Calculations on K2SiBr6 in I4/m with PET-OMat-S+D3(BJ) (machine-learned potential) (remark: without LO-TO splitting) yield a highest optical phonon frequency at Γ of 339 cm^-1.

With SevenNet-0 (machine-learned potential), we obtain for Pt4ScBa3 in P4/mmm (remark: without LO-TO splitting) a highest optical phonon frequency at Γ of 181 cm^-1.

Calculations on V3Cu in Cmmm with GGA-PBEsol (remark: without LO-TO splitting) yield a highest optical phonon frequency at Γ of 285 cm^-1.

Calculations on VBaI4 in P2/m with PET-OMat-S+D3(BJ) (machine-learned potential) (remark: without LO-TO splitting) yield a highest optical phonon frequency at Γ of 181 cm^-1.

Calculations on SnSi5N8 in I-4 with PET-OMAD-S (machine-learned potential) (remark: without LO-TO splitting) yield a highest optical phonon frequency at Γ of 968 cm^-1.

With MACE-MPA-0 (machine-learned potential), we obtain for Li3VSe4 in Imm2 (remark: without LO-TO splitting) a highest optical phonon frequency at Γ of 416 cm^-1.

Measurements on KN3 (I4/mcm) find a highest zone-centre phonon of 2002 cm⁻¹ (infrared). Calculations on KN3 in R-3m with GGA-PBEsol (remark: without LO-TO splitting) yield a highest optical phonon frequency at Γ of 2205 cm^-1.

Calculations on BeCdMg4S6 in P2/m with GGA-PBEsol (remark: without LO-TO splitting) yield a highest optical phonon frequency at Γ of 387 cm^-1.

With GGA-PBEsol, we obtain for Bi2SnZr6 in P-62m (remark: without LO-TO splitting) a highest optical phonon frequency at Γ of 252 cm^-1.

With MACE-MPA-0 (machine-learned potential), we obtain for IrTa in Cmcm (remark: without LO-TO splitting) a highest optical phonon frequency at Γ of 134 cm^-1.

With PET-OMat-S (machine-learned potential), we obtain for TaWCo6 in Pmm2 (remark: without LO-TO splitting) a highest optical phonon frequency at Γ of 270 cm^-1.

Calculations on CaAgCl6 in R-3m with SevenNet-0 (machine-learned potential) (remark: without LO-TO splitting) yield a highest optical phonon frequency at Γ of 266 cm^-1.

With MACE-MPA-0 (machine-learned potential), we obtain for Cu3Na3Sb2Se2S6 in P1 (remark: without LO-TO splitting) a highest optical phonon frequency at Γ of 340 cm^-1.

Calculations on Y2Li2SiS6 in Cc with SevenNet-0 (machine-learned potential) (remark: without LO-TO splitting) yield a highest optical phonon frequency at Γ of 506 cm^-1.

With MACE-MPA-0 (machine-learned potential), we obtain for PdIr4Nb5 in P4/mmm (remark: without LO-TO splitting) a highest optical phonon frequency at Γ of 211 cm^-1.

Calculations on C24H12Cl4N4O2S8 in P-1 (at 0.5 GPa) with rVV10 (remark: without LO-TO splitting) yield a highest optical phonon frequency at Γ of 3199 cm^-1.

With GGA-PBEsol, we obtain for HgSbP in R3m (remark: without LO-TO splitting) a highest optical phonon frequency at Γ of 288 cm^-1.

With MACE-MPA-0 (machine-learned potential), we obtain for Cd3Be2Se4Te in Imm2 (remark: without LO-TO splitting) a highest optical phonon frequency at Γ of 484 cm^-1.

Calculations on C4H8I4Sn in P-421c (at 1.5 GPa) with CHGNet 0.3.0+D3(BJ) (machine-learned potential) (remark: without LO-TO splitting) yield a highest optical phonon frequency at Γ of 3046 cm^-1.

With PET-OMat-S (machine-learned potential), we obtain for CoFe7B4 in Amm2 (remark: without LO-TO splitting) a highest optical phonon frequency at Γ of 543 cm^-1.

Calculations on NaRbPo in P4/nmm with GGA-PBEsol (remark: without LO-TO splitting) yield a highest optical phonon frequency at Γ of 172 cm^-1.

With PET-OMAD-S (machine-learned potential), we obtain for Hf2V7C6 in P1 (remark: without LO-TO splitting) a highest optical phonon frequency at Γ of 760 cm^-1.

With MACE-MPA-0 (machine-learned potential), we obtain for Ir3Si in Fm-3m (remark: without LO-TO splitting) a highest optical phonon frequency at Γ of 145 cm^-1.

With PET-OMat-S (machine-learned potential), we obtain for YIrH6 in R-3m (remark: without LO-TO splitting) a highest optical phonon frequency at Γ of 2172 cm^-1.